Task: estimate the SCAN+rVV10 result for SrB2MnO6 (R-3).
Answer: highest spin moment of any atom 2.759 Bohr magnetons

Task: estimate the r2SCAN+D3(BJ) result for a neutral O vacancy in NbOBrI2 (C2) (30-atom cell) (remark: doubtful: differences from other cells or methods may come from unequal k-meshes, smearings or other settings).
Answer: highest spin moment of any atom 0.298 Bohr magnetons

Q: What does PBEsol give for ZrVO$_{4}$ (C2/m, no. 12)?
A: The highest spin moment of any atom is 0.749 Bohr magnetons.

Task: estimate the PBEsol result for a (010) film of Ag3MnF7 (about 11 Å thick (on the ordered crystal's own axes), with Na for the outermost Ag).
Answer: highest spin moment of any atom 2.492 Bohr magnetons

Task: estimate the HSE06 result for the (100) surface of TaNb2CrN2 (P4/nmm) (7.6 Å film) (remark: doubtful).
Answer: highest spin moment of any atom 3.598 Bohr magnetons

Task: estimate the HSE06 result for Cd$_{4}$MnS$_{4}$Se(100) surface (I$\bar{4}$, no. 82) (d$_{slab}$ = 9.2 Å).
Answer: highest spin moment of any atom 4.413 Bohr magnetons

Task: estimate the r2SCAN+D3(BJ) result for a sheet of AgP$_{2}$VS$_{6}$ (P2/c, no. 13) (layer count 2) (remark: not the ground state).
Answer: highest spin moment of any atom 1.900 Bohr magnetons

In experiments on Cu3Nb2O8 (P-1), the ordered moment is 0.89 μB (triclinic, polar helicoidal magnetic phase, powder, for Cu, 1.6 K).
Task: estimate the r2SCAN result for Cu$_{3}$Nb$_{2}$O$_{8}$ (P$\bar{1}$, no. 2) (remark: not the ground state).
Answer: highest spin moment of any atom 0.681 Bohr magnetons